{"compound": "zinc-blende SeZn", "space_group": "F-43m", "system": "+1.8% shear strain between [110] and [001]", "method": "HSEsol", "calculated band gap [eV]": 2.22, "measured": "unstrained SeZn (sphalerite, F-43m): band gap 2.58 eV (at Γ)"}
{"compound": "tetragonal FOY", "space_group": "P4/nmm", "method": "HSE06", "calculated band gap [eV]": 6.70, "measured": "FOY (R-3m): band gap 7.2 eV (powder)"}
{"compound": "AgBS2", "space_group": "C2/c", "system": "-2% biaxial strain in the (001) plane", "method": "rVV10", "calculated band gap [eV]": 1.44}
{"compound": "CuHf4N2S", "space_group": "P-6m2", "method": "r2SCAN+SOC", "calculated band gap [eV]": 0.00}
{"compound": "Hg3Zn5S5Se3", "space_group": "P3m1", "system": "-2.4% biaxial strain in the (0001) plane", "method": "HSE06", "calculated band gap [eV]": 0.55}
{"compound": "Ag2PdPt5", "space_group": "Immm", "system": "-0.8% uniaxial strain along [001]", "method": "HISS", "calculated band gap [eV]": 0.00}
{"compound": "B2 RuAl", "space_group": "Pm-3m", "system": "-4.5% uniaxial strain along [111], other dimensions held", "method": "PBEsol+DMFT", "calculated band gap [eV]": 0.00, "measured": "unstrained RuAl (Pm-3m): band gap 0 eV (metallic, no gap)"}
{"compound": "BaBr5SbSr3", "space_group": "Imm2", "system": "-0.8% biaxial strain in the (010) plane", "method": "BEEF-vdW", "calculated band gap [eV]": 1.49}
{"compound": "Ir3V", "space_group": "Pm-3m", "system": "-1.5% uniaxial strain along [001]", "method": "HSE06", "calculated band gap [eV]": 0.00}
{"compound": "Ga2AlSb3", "space_group": "P3m1", "method": "LDA", "remark": "doubtful: the gap is so narrow that the bands may be crossed or inverted", "calculated band gap [eV]": 0.13}
{"compound": "HgTe6Zn5", "space_group": "P3m1", "method": "HSE06", "calculated band gap [eV]": 1.35}
{"compound": "FeRh2Ta3", "space_group": "P4/mmm", "method": "LDA", "calculated band gap [eV]": 0.00}
{"compound": "Al7Rh", "space_group": "P4/mmm", "method": "HSEsol", "calculated band gap [eV]": 0.00}
{"compound": "CoNi2IrAl4", "space_group": "Pmmm", "method": "r2SCAN", "calculated band gap [eV]": 0.00}
{"compound": "Br3Ca3P", "space_group": "Pm-3m", "method": "LDA", "calculated band gap [eV]": 1.31}
{"compound": "BeCd2Te3", "space_group": "Cc", "method": "r2SCAN", "calculated band gap [eV]": 1.84}